First-principles data

| Formula | Space group | Case | lab value | Theory | Remark | Calculated Eg [eV] |
|---|---|---|---|---|---|---|
| β-moly disilicide(0001) surface | P6222, no. 180 | t_film = 8.8 Å | - | r2SCAN meta-GGA | - | 0.0 |
| Mg3ZnO4 | Pm-3m | - | - | PBE0 | - | 4.9 |
| 6H-cadmium diiodide | P-3m1, no. 164 | two-dimensional crystal, 2L | bulk CdI2 (phase not stated): band gap 3.1 eV (bulk) | HSE06 hybrid DFT | - | 3.3 |
| 2H-stannic sulfide | - | two-dimensional crystal, 4L | SnS2 (P-3m1): band gap 2.27 eV (monolayer) | PBEsol+D3(BJ) | - | 1.3 |
| ordered Na0.5Li0.5Ta0.5Nb0.5O3 | C2, no. 5 | - | - | DFT (PBE) | - | 4.0 |
| lithium metatantalate (LiTaO3) | C2/m, no. 12 | - | LiTaO3 (R3c): band gap 4.7 eV | DFT (PBE) | - | 4.3 |
| ordered AlP0.4As0.6 | Cm, no. 8 | - | - | DFT (PBE) | - | 1.5 |
| HgGeSe2(100) surface | Pmn21, no. 31 | t_film = 7.8 Å | - | HSE06 hybrid DFT | doubtful | 0.8 |
| ordered Ge0.5Si0.5O2 | C2, no. 5 | - | - | DFT (PBE) | - | 3.9 |
| monoclinic caustic soda | P21/m, no. 11 | - | - | HSE06@PBE | - | 4.9 |
| ordered In0.5Ga1.5O3 | R3, no. 146 | - | In0.5Ga1.5O3 (alloy, monoclinic beta-Ga2O3 type (dominant), C2/m): band gap 4.55 eV (film) | PBEsol+D3(BJ) | - | 2.0 |
| Ba2SrHg3 | P-3m1, no. 164 | - | - | DFT (PBEsol) | - | 0.0 |
| ordered Al0.875In0.125P0.5As0.25Sb0.25 | Cm, no. 8 | - | - | r2SCAN meta-GGA | - | 1.0 |
| ordered Ga0.2Al0.8As0.8Sb0.2(11-20) surface | R3m, no. 160 | t_film = 4.1 Å | - | DFT (PBE) | - | 1.7 |
| zinc tin trioxide (ZnSnO3) | C2/m, no. 12 | (001) surface plane, t_film = 22.6 Å | bulk ZnSnO3 (R-3): band gap 3.7 eV (powder, optical absorption) | DFT (PBEsol) | - | 1.7 |
| Ba2LaNbO6(010) surface | C2/m, no. 12 | t_film = 6.1 Å | - | DFT (PBE) | - | 2.2 |
| NaYS2 | R-3m | (11-20) surface, 8.0 Å film | NaYS2 (R-3m): band gap 4.01 eV (doped, band edge in photoluminescence excitation) | PBE0@PBE | - | 4.3 |
| ordered Cd0.5Zn0.5O | Cmmm, no. 65 | - | - | PBE+D3 | doubtful: the gap is so narrow that the bands may be crossed or inverted | 0.1 |
| NbRuSb half-Heusler(110) surface | - | t_film = 10.9 Å | - | r2SCAN meta-GGA | doubtful: the gap is so narrow that the bands may be crossed or inverted | 0.0 |
| wurtzite cadmium(II) selenide(10-10) surface | P63mc, no. 186 | t_film = 7.5 Å | bulk CdSe (α, P63mc): band gap 1.74 eV (298 K) | HSE06@PBE | - | 2.1 |
| NiCoB2(001) surface | P21/m, no. 11 | t_film = 10.7 Å | - | DFT (PBEsol) | - | 0.0 |
| AuSn2(111) surface | Fm-3m, no. 225 | t_film = 15.3 Å | bulk AuSn2 (Pbca): band gap 0 eV (a metal, no gap) | revPBE | - | 0.0 |
| caesium peroxide (CsO) | Immm, no. 71 | - | - | HSE06@PBE | - | 3.4 |
| Ge2Bi3SbTe8 | Pm, no. 6 | two-dimensional crystal, 2L | - | HSE06@PBE | - | 0.9 |
| NbWC2 | P4/mmm, no. 123 | - | - | LAK | - | 0.0 |
| CaCuP | P63/mmc | (11-20) surface, 4.0 Å film | CaCuP (hexagonal, planar Cu-P sheets, P63/mmc): band gap 0.9 eV (film, optical transmission and reflection) | r2SCAN meta-GGA | - | 1.2 |
| rhombohedral diindium trioxide | - | - | optical gap 3.7 eV (corundum (α)) | WC | - | 1.1 |
| RbMg4YSb4 | P2/m, no. 10 | - | - | HSE06@PBE | - | 0.9 |
| AlNbO4 | Pbcn | - | - | HSE06@PBE | - | 4.8 |
| IrNiGeSi(110) surface | Pmm2, no. 25 | t_film = 4.5 Å | - | DFT (PBEsol) | - | 0.0 |
| Li3Ga2AlO6(010) surface | C2/m, no. 12 | t_film = 13.0 Å | - | PBE+D3(BJ) | - | 2.8 |
| ordered Mg0.5Cd0.25Zn0.25O(11-20) surface | R3m, no. 160 | t_film = 6.2 Å | - | HSE06 hybrid DFT | - | 2.5 |